First-principles data

PBEsol gives indium tin telluride (InSnTe2) (space group P4/mmm) (+1% biaxial (001) strain at constant perpendicular cell length) (remark: without LO-TO splitting) a highest optical phonon frequency at Γ of 102 cm⁻¹. PBEsol predicts that Al5In3P2As2Sb4 (space group Cm) (biaxial ε_∥ = -0.8%, (010) plane) has a computed lowest direct bandgap of 0.494 eV. PBE gives hafnium tantalum titanium silicide (HfTa5Ti4Si6) (space group Amm2) an electronic density of states near the Fermi level (within about 0.4 eV) of 0.662 states/eV per atom. PBEsol gives the Ni-Ag compound NiAg (space group Pm-3m) a mean Fermi velocity ⟨v_F⟩ of 2.320 10⁵ m/s, a largest local spin magnetic moment μ_spin of 0.181 μB and a structural energy difference relative to the Cmmm form of -23.99 meV per atom. Stillinger-Weber (force field) predicts that cadmium zinc telluride (CdZnTe2) (space group P-4m2) (uniaxial strain ε = -1.6% along [001]) has a strain energy of 1.092 meV per atom and a uniaxial stress σ (positive in tension) of -0.697 GPa. PBE gives silver chromium sulfide (AgCrS2) (space group R3m) a largest local spin magnetic moment μ_spin of 2.886 μB. When AgCrS2 (R3m) is measured, the ordered moment is 2.66 μB (for Cr, at 1.5 K, by neutron diffraction, on a powder). PBEsol+U predicts that cadmium cobalt fluoride (CdCoF4) (space group Cmmm) has a largest local spin magnetic moment μ_spin of 2.718 μB. rev-vdW-DF2 predicts that HfZr2S6 (space group P-3m1) (+2.25% shear strain between [1-100] and [11-20]) (remark: doubtful) has an effective mass of electrons of 0.56 m_0. r2SCAN predicts that B2 ZrRu (pressurized to 2 GPa) (remark: doubtful) has a mean Fermi velocity ⟨v_F⟩ of 6.872 10⁵ m/s. PBE predicts that tin hafnium titanium oxide (Sn2HfTiO6) (space group Fm-3m) has a hole effective mass m_h* harmonically averaged over directions of 0.384 m_0. PBE predicts that Be2YN2Cl (space group P-6m2) (biaxial ε_∥ = +0.8%, (0001) plane) has an ε_⊥ (normal to the (0001) plane) of -0.079 %. AM05 predicts that magnesium zinc sulfide (Mg3ZnS4) (space group P4/mmm) (pressurized to 6 GPa) (remark: doubtful: it includes the strain energy of another functional's geometry) has a relative enthalpy ΔH vs. the R-3m polymorph of -0.22 meV per atom. PBE+D3(BJ) gives WSnS3Te (space group P3m1) a computed bandgap of 0.00 eV. PW91 predicts that Al2S3 (space group R-3c) (+3% biaxial strain in the (0001) plane, other dimensions held) has a computed bandgap of 2.27 eV. Measurements on unstrained Al2S3 (P61) find a band gap of 4.1 eV. rev-vdW-DF2 gives Sn2TeS (space group P4/mmm) a formation enthalpy of -0.36 eV/atom. PBE predicts that yttrium scandium gallium nitride (YSc2GaN4) (space group C2/m) (remark: doubtful: it includes the strain energy of another functional's geometry) has a formation enthalpy of -1.27 eV/atom. RPBE gives the Ir-Rh compound IrRh (space group P4/mmm) a V/N of 14.5 Å³/atom. LDA gives SiAl2 (space group P-3m1) (same cell size and shape as GaAl2) (remark: doubtful) a mean Fermi velocity ⟨v_F⟩ of 12.27 10⁵ m/s. LDA predicts that InGaSSe (space group P3m1) (biaxial ε_∥ = +1.5%, (0001) plane) has a computed bandgap of 0.21 eV. vdW-DF-cx predicts that Si3CGe2 (space group Cm) has a V/N of 17.6 Å³/atom. PBE predicts that alpha-quartz GeO2 (biaxial ε_∥ = -1.2%, (0001) plane) has an ε(0) of 6.4. Measurements on unstrained GeO2 (phase not stated) find a static permittivity of 7.44 (in the basal plane, 298 K, infrared). GW (G0W0@PBE) predicts that 2H-SnS2 (space group P-3m1) (biaxial ε_∥ = -1.6%, (0001) plane) has a computed bandgap of 2.25 eV. As measured, unstrained SnS2 (P-3m1) has a band gap of 2.31 eV. PBEsol gives titanium oxide (TiO2) (space group P3121) a V/N of 19.6 Å³/atom. As measured, TiO2 (P42/mnm) has a volume of 10.41 Å³/atom (diffraction). PBEsol gives CdZn6Se3Te4 (space group R3m) (biaxial ε_∥ = +1%, (0001) plane) a V/N of 26.7 Å³/atom. r2SCAN predicts that Ru2AsS (space group Pmm2) has a V/N of 15.2 Å³/atom. r2SCAN gives the Pd-Fe compound PdFe5 (space group P-6m2) (same cell size and shape as PdNi5) an electronic density of states near the Fermi level (within about 0.2 eV) of 0.970 states/eV per atom, a spin polarization near the Fermi level of -72.31 % and a largest local spin magnetic moment μ_spin of 2.857 μB. PBE0@PBE predicts that WMo3Se2Te6 (space group P-6m2) (+3.38% [11-20]/[1-100] shear strain) has a computed lowest direct bandgap of 1.762 eV. r2SCAN+rVV10 gives La4S3Te3 (space group R3m) a hole effective mass m_h* harmonically averaged over directions of 2.355 m_0. PBEsol gives Sn2GeSi (space group P3m1) a V/N of 27.6 Å³/atom. PBEsol predicts that the Ag-Pt compound AgPt (space group P-6m2) has a (ρλ)_ab of 7.244 10⁻¹⁶ Ω m² and a bulk resistivity × MFP, c direction of 12.85 10⁻¹⁶ Ω m². PBE predicts that lead zirconium hafnium oxide (Pb2ZrHfO6) (space group R3m) has a formation enthalpy of -2.55 eV/atom. LDA predicts that the Ta-Nb-Co compound TaNb3Co12 (space group Pmm2) (uniaxial strain ε = -1.2% along [010]) has an electronic density of states near the Fermi level (within about 0.4 eV) of 1.114 states/eV per atom.